Calculated properties

Measurements on MgTe (F-43m) at ambient pressure find a band gap of 3.6 eV. MN12-SX gives B1 magnesium telluride (pressurized to 2 GPa) a theoretical smallest direct gap of 3.550 eV. Measurements on BaSiN2 (Cmce) find an optical gap of 4.1 eV (roughly, at an unstated temperature). BLYP predicts that tetragonal BaSiN2 [I-42d] has a theoretical smallest direct gap of 2.531 eV. TASK gives monoclinic Sn6Se2Te3S [C2] (remark: doubtful: the gap is so narrow that the bands may be crossed or inverted) a theoretical smallest direct gap of 0.049 eV. DD-RSH-CAM predicts that BeZnO2 [I-42d] has a theoretical smallest direct gap of 6.247 eV. PBEsol+D3(BJ) gives rhombohedral RbBrF2 [R-3m] (ε_biax = -2.25% in the (0001) plane) a theoretical smallest direct gap of 2.795 eV. In the lab, CdSe (hexagonal, P63mc) shows a band gap of 1.74 eV. PBE0 predicts that tetragonal cadmium selenide [P42/mnm] has a theoretical smallest direct gap of 2.323 eV. When unstrained ZnO (P63mc) is measured, the band gap is 3.37 eV (powder, 10 K, photoluminescence). DD-RSH-CAM predicts that ZnO [P3m1] (-2.4% biaxial strain in the (0001) plane) has a theoretical smallest direct gap of 3.808 eV. LDA predicts that tetragonal cesium magnesium hydride Cs2MgH4 [I4/mmm] has a theoretical smallest direct gap of 2.997 eV. TASK predicts that rhombohedral calcium zirconium nitride CaZrN2 [R-3m] (pressurized to 4 GPa) has a theoretical smallest direct gap of 1.925 eV. MN15 gives hexagonal SrHSI [P63mc] (fixed SrHSBr cell) a theoretical smallest direct gap of 5.923 eV. r²SCAN gives orthorhombic TiGeO4 [P21212] a theoretical smallest direct gap of 2.692 eV. In experiments on unstrained SnS2 (CdI2 type (C6), P-3m1), the smallest direct gap is 2.88 eV (direct transition, optical absorption). HSE06+D3(BJ) predicts that berndtite (tin disulfide) [P-3m1] ([11-20]–[1-100] shear strain: +3%) has a theoretical smallest direct gap of 2.749 eV. HSE06 predicts that tetragonal magnesium cadmium mercury sulfide MgCdHg2S4 [I-42m] (fixed MgCdHg2Se4 cell) has a theoretical smallest direct gap of 1.366 eV. Measurements on Cu2ZnSn(S0.25Se0.75)4 (alloy, kesterite, I-4) find an optical gap of 1.1 eV (film, solar cell absorber, S/(S+Se) ratio by EDS, external quantum efficiency). HSE06 gives monoclinic Cu2ZnSnSe3S [Cm] (fixed Cu2CdSnSe3S cell) a theoretical smallest direct gap of 0.690 eV. When PbS (rocksalt, Fm-3m) is measured, the smallest direct gap is 0.41 eV (300 K). TASK gives rhombohedral lead(II) sulfide [R3m] a theoretical smallest direct gap of 2.920 eV. DD-RSH-CAM predicts that orthorhombic magnesium cadmium telluride MgCd3Te4 [Amm2] has a theoretical smallest direct gap of 2.162 eV. Measurements on MgTiO3 (geikielite, R-3) find a band gap of 3.7 eV. GW (G0W0 from HSE06) gives LiNbO3-type magnesium titanate [R3c] a theoretical smallest direct gap of 6.168 eV. DD-r2SCANH predicts that triclinic MgBeSn2P2As2 [P1] has a theoretical smallest direct gap of 1.669 eV. DD-RSH-CAM gives Zn2Ga3AlO8 [R-3m] (+3% biaxial strain in the (0001) plane, other dimensions held) a theoretical smallest direct gap of 5.848 eV. B1WC predicts that cubic palladium thallium fluoride PdTl2F6 [Fm-3m] has a theoretical smallest direct gap of 3.193 eV. Experimentally, Ga0.5In0.5As (alloy, F-43m) has a band gap of 0.72 eV (polycrystal, 300 K, direct, n = 5e16 to 2.5e18 cm-3, photoconductivity). HISS gives rhombohedral indium gallium arsenide InGaAs2 [R3m] a theoretical smallest direct gap of 0.921 eV. Measurements on ZnTe (P63mc) find a band gap of 2.3 eV (nanostructure, micro-photoluminescence of single nanowires at room temperature). DD-r2SCANH gives wurtzite ZnTe [P63mc] (-1.2% biaxial strain in the (10-10) plane) a theoretical smallest direct gap of 2.623 eV. DD-PBE0+SOC gives Sr2AsI [R-3m] (+3% uniaxial strain along [1-100], other dimensions held) a theoretical smallest direct gap of 2.656 eV. Experiment gives Al0.2Ga0.8Sb (alloy, F-43m) a band gap of 0.94 eV (300 K, cast ingot, p-type 8.6e17 to 2.8e18 cm-3, optical). r²SCAN gives tetragonal gallium aluminum antimonide Ga4AlSb5 [I-4] a theoretical smallest direct gap of 0.729 eV. DD-RSH-CAM predicts that orthorhombic CuIrSiS4 [Imma] has a theoretical smallest direct gap of 2.150 eV. HSE06 gives orthorhombic In2SSe2 [Imm2] a theoretical smallest direct gap of 1.808 eV. PBEsol predicts that orthorhombic MgSiPAs [I212121] has a theoretical smallest direct gap of 1.088 eV. Experiment gives unstrained WS2 (3R, R3m) a smallest direct gap of 2.06 eV (77 K, A exciton transition energy, exciton binding not added). r2SCAN+D3(BJ) gives 3R-tungsten disulfide [R3m] ([11-20]–[1-100] shear strain: +2.4%) a theoretical smallest direct gap of 1.969 eV. PBEsol gives tetragonal sodium sulphide [P42/mnm] a theoretical smallest direct gap of 1.808 eV. r2SCANh predicts that SrCa2As2 [P-3m1] (-2.4% biaxial strain in the (0001) plane) has a theoretical smallest direct gap of 2.675 eV. SCAN+rVV10 gives orthorhombic Na2ZnSiS2Se2 [Fmm2] a theoretical smallest direct gap of 2.003 eV. DD-RSH-CAM predicts that orthorhombic barium aluminum gallium selenide BaAlGaSe4 [Ama2] (uniaxially strained by +3% along [001]) has a theoretical smallest direct gap of 4.078 eV.